Task: estimate the DFT (PBEsol) result for W2GeC [P63/mmc] (on the lattice of Nb2GeC) (remark: without LO-TO splitting).
Answer: highest phonon wavenumber at q = 0 (without LO–TO splitting) 588 1/cm

Task: estimate the DFT (PBEsol) result for BiBr₆CdCs [No. 149].
Answer: cell volume per atom 41 Å³/atom

Q: What does r2SCAN-L give for Al₂NiSrZn [No. 107]?
A: The density of states N(E) averaged over approximately EF ± 0.2 eV is 0.607 states/eV per atom.

Task: estimate the HISS result for FrSe₂Y [No. 166].
Answer: lowest zone-center optical phonon frequency (negative if imaginary) 48.41 1/cm

Q: What does hybrid DFT (HSE06) give for F₃Li₂Na [No. 71]?
A: The ΘD (elastic) is 505.9 K.

Q: What does DFT (PBEsol) give for Ta₂V₃ [No. 69] (8 GPa)?
A: The cell volume per atom is 14 Å³/atom.

Q: What does HSE06+D3(BJ) give for As4S3O [P1] (remark: doubtful: it includes the strain energy of another functional's geometry)?
A: The formation energy per atom is -0.2 eV atom⁻¹.

Task: estimate the r2SCAN+rVV10 result for BiSbSeTe₂ [No. 10] (uniaxially strained by +0.75% along [010]).
Answer: calculated direct gap Eg,dir 0.295 eV

Q: What does HSEsol+SOC give for Al₂BaPtZn [No. 107]?
A: The calculated Eg is 0.0 eV.

Task: estimate the DFT (PBEsol) result for AgCuAl2O4 [P-6m2] (-1.2% biaxial strain in the (0001) plane).
Answer: E(ε) − E(0) 3.769 meV per atom and ⟨σ∥⟩ (tension positive) -4.568 GPa

Q: What does hybrid DFT (HSE06) give for In2Al2SbAs3 [P-4m2]?
A: The calculated Eg is 1.0 eV.

Q: What does DFT (PBEsol) give for AsOTa [No. 14]?
A: The lattice constant a is 6.095 Å, the unit-cell edge length b is 5.636 Å, the cell length c is 5.376 Å, the theoretical density is 9.924 g/cm^3, the average nearest-neighbor distance ⟨dNN⟩ is 2.207 Å and the conventional unit cell angle β is 99.83 °.

Task: estimate the DD-RSH-CAM result for SiCl4 [I-42m].
Answer: calculated Eg 10.0 eV

Task: estimate the r2SCAN+D3(BJ) result for dehydroxylated pyrophyllite (Al₂O₁₁Si₄) [No. 2] (ε_biax = +2.25% in the (001) plane).
Answer: lowest zone-center optical phonon frequency (negative if imaginary) 95.42 1/cm

Task: estimate the SevenNet-0 (machine-learned potential) result for AlCu₂Ti [No. 216].
Answer: compression modulus 138 GPa

Q: What does DFT (PBEsol) give for NbRh [No. 123] (ε_biax = +1.6% in the (100) plane)?
A: The cell volume per atom is 16 Å³/atom.
In experiments on unstrained NbRh (P4/mmm), the volume is 15.38 Å³/atom (diffraction).